Calculated properties

r2SCAN+rVV10 run on CsPbI3 (Fddd, No. 70) finished: energy of formation = -1.10 eV/atom; vs experiment: CsPbI3 (Pnma): formation enthalpy -538.9 kJ/mol (solution calorimetry in DMSO)
r2SCAN+rVV10 run on Cs2CuScCl6 (Fm-3m, No. 225) finished: net moment = 0.00 μB/atom
r2SCAN run on CsAu (P42/nmc, No. 137) finished: volume = 40.5 Å³/atom; vs experiment: CsAu (Pm-3m): volume 38.60 Å³/atom (293 K, diffraction)
PBE run on Ho3Pt4Si4 (Immm, No. 71) (remark: 4f moments left out) finished: net moment = 0.00 μB/atom